Calculated properties

BiInO₄ (010) surface in Cmmm, 10.6 Å thick film / hybrid DFT (HSE06) / computed band gap: 1.33 eV
Al₄NiCo₃ in P4/mmm / DFT (PBEsol) / density of states within about 0.4 eV of the Fermi level: 0.502 states/eV per atom / largest spin moment on one atom: 0.000 μB
Bi₈Ni₃Ca₄ in P-4m2, neutral vacancy on the Ca sublattice (VCa) (11-fold site), 30-atom supercell, elemental reference states / hybrid DFT (HSE06) (remark: doubtful: it includes the strain energy of another functional's geometry) / formation energy: 2.48 eV
Rh₅Mo₃ in Amm2, neutral vacancy on the Rh sublattice (VRh) (site 1 of 3), 32-atom host supercell / r2SCAN+rVV10 / density of states within about 0.4 eV of the Fermi level: 0.794 states/eV per atom
BiTeS in C2/m, (010) surface, 4.3 Å film / DFT (r2SCAN) / ionization potential: 4.65 eV
RhZrHf₄ in P4/mmm, Y at the Hf position (YHf) (12-fold site), 25% Y-doped / DFT (PBEsol) / density of states within about 0.4 eV of the Fermi level: 1.236 states/eV per atom
SnZnSeTe, neutral Zn vacancy in a sheet, 36-atom cell / HISS / computed widest gap near the Fermi level: 1.465 eV
TaTe₂, Bi at the Ta position (BiTa) in a sheet, substituted fraction x = 1/12 / r2SCAN+D3(BJ)-ATM / work function: 5.08 eV
CrCu8 in I4/mmm, (100) surface, 7.6 Å film / DFT (PBEsol) / net magnetic moment: 0.41 μB per atom
Mn5Si3-type Y₅Si₃, Li at the Si position (LiSi), substituted fraction x = 1/12 / PET-OMat-S (machine-learned potential) / substitution energy: 2.69 eV
MoWS₂Te₂ in P2/m, ultrathin sheet, 3 monolayers / SCAN+rVV10 (remark: doubtful) / electron affinity: 3.42 eV
Ga₂NP (110) surface in Pmc2₁, 9.1 Å thick film / HISS / computed smallest direct gap: 2.790 eV
IrCr (110) surface in P4/mmm, 13.1 Å thick film / DFT (PBEsol) (remark: doubtful: the cells may be in different spin or electronic states, so their differences needn't come from the stated change) / density of states within about 0.2 eV of the Fermi level: 1.259 states/eV per atom
Ni₃Ru₂Si₅ in Cmmm / hybrid DFT (HSE06) / formation energy: -0.48 eV per atom
Hf2WIrO8 in Cmm2, (010) surface, 10.2 Å film / DFT-LDA / density of states within about 0.2 eV of the Fermi level: 0.217 states/eV per atom
BiF₃ in Cmcm / DFT (PBEsol) / volume: 13.5 Å³ per atom [measured: BiF3 (Fm-3m): volume = 12.09 Å³/atom (295 K, diffraction)]